Calculated properties

| Formula | Symmetry | Method | Mean atomic volume [Å3/atom] | measured |
|---|---|---|---|---|
| SrAuSn | P6_3/mmc | DFT (r2SCAN) | 28.5 | SrAuSn (Pnma): volume = 25.91 Å³/atom (diffraction) |